## K2NiF4-type Sr₂MnO₄, neutral missing strontium atom, calculated in a cell of 28 atoms
r²SCAN results
net spin moment of the cell: 0.004 μB
largest spin moment on one atom: 2.671 μB

## (010)-oriented Al1 B3 Cr1 surface in #8, 7.3 Å slab
PBE results
remark: doubtful
work function: 4.3 eV

## Mo1 Te2, atomically thin sheet
PBEsol results
work function: 4.5 eV

## monoclinic KO₃Cl
HSE06@PBE results
computed band gap: 7.2 eV
expt.: band gap 8.0 eV (reflection and photoemission yield spectra)

## (110)-oriented L21 TiRu₂Al surface, 17.0 Å slab
r2SCAN+SOC results
density of states within about 0.2 eV of the Fermi level: 0.713 states/eV per atom

## (112̄0)-oriented Pd1 Se1 surface in #194, 7.6 Å slab
PBEsol results
density of states within about 0.4 eV of the Fermi level: 0.565 states/eV per atom

## TiS2 in P-3m1
LDA results
volume: 17 Å³ per atom
expt.: volume 18.96 Å³/atom (diffraction)

## N2 Si1 Zn1 in #156, -0.75% biaxial strain in the (0001) plane, indexed on the ordered cell
r²SCAN results
computed widest gap near the Fermi level: 1.242 eV
computed gap between filled and empty levels: 1.242 eV

## TiRe in Cmmm, (010) surface, 4.6 Å film
PBE results
work function: 4.7 eV

## Cu1 Fe2 O6 Sr3 in #123, neutral interstitial oxygen, calculated in a cell of 48 atoms
r²SCAN results
density of states within about 0.4 eV of the Fermi level: 0.234 states/eV per atom
spin polarisation near the Fermi level: -45.86 %
largest spin moment on one atom: 3.259 μB

## (001)-oriented C2 Hf3 N1 surface in #139, 13.7 Å slab
AM05 results
surface energy: 2.0 J/m²

## H6 Na2 O10 S1 Se1 in #1, neutral interstitial sulfur, pure-element reservoirs, 40-atom supercell
LDA results
remark: doubtful: it includes the strain energy of another functional's geometry
formation energy: -0.2 eV